DFT results

At the PBEsol level, Ga3AlN4 (Cm, no. 8) shows an atomic volume of 11.1 Å3/atom.
According to CHGNet 0.3.0+D3(BJ) (machine-learned potential), Al4TeSe2S (P3m1, no. 156) (biaxially strained by +0.75% in the (0001) plane) has an E_strained − E_unstrained of 0.731 meV atom⁻¹ and a direction-averaged in-plane stress σ_ip (positive for tension) of 0.631 GPa.
At the HSE06@PBE level, Ba4CaSn5O15 (P4/mmm, no. 123) shows a computed smallest valence-to-conduction band gap at the same k-point of 3.216 eV.
According to PBE, zabuyelite (Li2CO3) (C2/c) (-0.75% biaxial strain in the (100) plane) has a unit-cell parameter a of 8.393 Å, a unit cell dimension b of 4.978 Å, a length of lattice vector c of 6.272 Å, a theoretical density of 2.046 g/cc, a mean nearest-neighbor separation of 1.497 Å and a minimum distance from Li to its nearest neighbors of 1.901 Å. Experimentally, Li2CO3 (C2/c) has a = 8.345, b = 4.975, c = 6.16 Å (4 K, neutron powder diffraction, on the paper's own axes). Experimentally, unstrained Li2CO3 (C2/c) has a density of 2.11 g/cm³ (273 K).
According to r²SCAN, Pt2Ge3 (Pnma, no. 62) ([001] axis strained uniaxially by +0.8%) has an atomic volume of 17.6 Å3/atom.
At the PW91 level, Pb2SeTe (R-3m) (at 1 GPa) shows a computed smallest valence-to-conduction band gap at the same k-point of 0.434 eV. Experimentally, PbSe0.5Te0.5 (alloy, Fm-3m) at ambient pressure has a band gap of 0.3 eV (300 K, optical gap).
At the PBEsol level, Lu2YAlO6 (I4/m, no. 87) shows an atomic volume of 11.8 Å3/atom.
According to LDA, tin monoxide (SnO) (P6_3mc, no. 186) has an atomic volume of 19.2 Å3/atom. In the lab, SnO (P4/nmm) shows a volume of 17.48 Å³/atom (diffraction).
At the PBEsol0 level, Ba3HfO5 (I4/mcm, no. 140) shows a computed bandgap of 4.78 eV.
According to r²SCAN, Hf2GeSiTe2 (P-4m2, no. 115) (biaxially strained by +1% in the (001) plane) (remark: doubtful: it relaxed to a cell whose proportions differ from the given one's by over 8%) has an atomic volume of 23.4 Å3/atom.
At the revPBE level, RbLiSO (P3m1) shows a conduction-band effective mass of 1.01 m_e.
According to PBE, Ti4ZnPbC2 (P-6m2, no. 187) (-3% axial strain along [11-20] at fixed cross-section) has a mean nearest-neighbor separation of 2.314 Å, a minimum distance from Ti to its nearest neighbors of 2.102 Å and a largest Ti–ligand distance in the first coordination shell of 2.137 Å.
According to PET-OMAD-S (machine-learned potential), NaW3O9 (P6/mmm, no. 191) has an atomic volume of 13.9 Å3/atom.
According to PBEsol, a nanosheet of In3GaSe3S (in-plane strain: +1.5%, biaxial) has an ionisation energy of 5.96 eV.
At the HSE06@PBE level, PbIn2O4 (Ama2, no. 40) (sheared by +0.75% between the [001] and [010] axes) shows a computed smallest valence-to-conduction band gap at the same k-point of 3.648 eV.
According to MACE-MPA-0 (machine-learned potential), LuFe2O4 (C2/m) (-2% biaxial strain in the (001) plane) has an atomic volume of 12.9 Å3/atom. In the lab, unstrained LuFe2O4 (R-3m) shows a volume of 12.34 Å³/atom (diffraction).